monoclinic arsenic telluride
functional: HSEsol
bulk modulus: 28 GPa
observed: bulk modulus = 24 GPa (powder, high-pressure X-ray diffraction)